First-principles data

MgTl2SiSe4 (I-42m), on the lattice of MgTl2SiTe4
functional: hybrid DFT (HSE06)
calculated energy gap: 1.52 eV

GaB4N3P2 (Imm2)
functional: vdW-DF-cx
calculated energy gap: 0.96 eV

Ag2InGaTe4 (I-4)
functional: r²SCANh
calculated energy gap: 1.20 eV
experiment: AgGa0.5In0.5Te2 (alloy, I-42d): band gap = 1.14 eV (film, optical absorption)

Ti3Cu4Si2 (P-62m), same cell size and shape as Ti3Cu4Ge2
functional: DFT-PBEsol
calculated energy gap: 0.00 eV

β-strontium carbodiimide (R-3m), P = 4 GPa
functional: rev-vdW-DF2
calculated energy gap: 3.13 eV

Mn3ZnS2Te2 (Pm), applied [001]–[010] shear of +1.2%
functional: hybrid DFT (HSE06)
calculated energy gap: 2.16 eV

lead(II) zirconate (PbZrO3) (Ima2)
functional: GLLB-SC
calculated energy gap: 4.41 eV

TiOsGa2 (F-43m), same cell size and shape as TiOsAl2
functional: DFT-PBEsol
calculated energy gap: 0.00 eV